First-principles data

CaMg2I6 (space group C2/m)
functional: LDA
average electron effective mass: 0.30 m₀

GaSe, Ge substituting for Ga in a sheet, 1 in 18
functional: PBEsol+D3(BJ)
remark: doubtful
total spin moment per cell: 0.499 μ_B
maximum site-projected spin moment: 0.075 μ_B

Ga5P2As3 (space group Imm2), (100) surface, 5.9 Å film
functional: HSE06@PBE
calculated energy band gap: 0.9 eV
experiment: bulk GaAs0.6P0.4 (alloy, F-43m): band gap = 1.91 eV (300 K)

TaNbAl6 (space group P4/mmm), neutral vacancy on the aluminum sublattice (VAl) (next to 8 Al and 4 Nb), 32-atom cell, μi = μi(pure element)
functional: MACE-MPA-0 (machine-learned potential)
defect formation enthalpy ΔHf: 2.2 eV

Mg2ZnO3 (space group P3m1), aluminum incorporated on the zinc sublattice (AlZn) (site 1 of 2), 1 in every 6 substituted
functional: MACE-MPA-0 (machine-learned potential)
substitutional energy: -2.7 eV

GeBiSb3Te7 (space group P3m1)
functional: rev-vdW-DF2
lattice constant a: 4.325 angstrom
unit-cell edge length c: 23.75 angstrom

Ti2Se2STe (space group P3m1)
functional: PBE+D3(BJ)
calculated energy band gap: 0.0 eV

CrMoCN(11-20) slab (space group P3m1), 7.0 Å thin film
functional: PBE
remark: doubtful
⟨dNN⟩: 1.959 angstrom
slab thickness between the outermost nuclei: 5.555 angstrom
minimum atomic pair distance r_min: 1.872 angstrom

Ag4WO4 (space group I4/mmm)
functional: PBEsol
remark: doubtful
reciprocal of the direction-averaged inverse hole effective mass: 0.314 m₀

NbTiO4(100) slab (space group I-4m2), 3.9 Å thin film
functional: PBE
remark: doubtful: it includes the strain energy of another functional's geometry
surface energy σ: 0.6 J/m2

Hf3TiTe8 (space group P2/m)
functional: r2SCAN+rVV10
remark: doubtful: the average over energy may be far from the value at the Fermi level itself, and can even change the other way
DOS within ~0.4 eV of EF: 0.274 states/eV per atom

NbWTe4 (space group P-6m2), neutral vacancy on the tellurium sublattice (VTe) (next to 3 Nb), calculated in a cell of 24 atoms
functional: PBE
DOS within ~0.4 eV of EF: 0.246 states/eV per atom

LaPt2Si2 (space group Cmme), indium incorporated on the silicon sublattice (InSi) (5-fold site), 1 in every 12 substituted
functional: rev-vdW-DF2
remark: doubtful: it includes the strain energy of another functional's geometry
substitutional energy: 0.8 eV

GaAl2In2Sb5 (space group Cm)
functional: r²SCAN
reciprocal of the direction-averaged inverse hole effective mass: 0.113 m₀
formation energy referenced to the Imm2 phases of GaAl4Sb5 and GaIn4Sb5: 3.157 meV/atom

Ba4Ti2PtO10 (space group Cmce), neutral O vacancy (next to 2 Ti), 34-atom cell
functional: PBEsol0
remark: doubtful: the moment doesn't fit the electron count, so bands are partly filled on this k-mesh
calculated maximum gap around the Fermi energy: 2.249 eV
calculated ε(lowest unoccupied) − ε(highest occupied): 0.000 eV
total spin moment per cell: 1 μ_B
maximum site-projected spin moment: 0.242 μ_B

BaSrCoNiO5 (space group Pmmm)
functional: WC
net spin moment: 0.5 μB per atom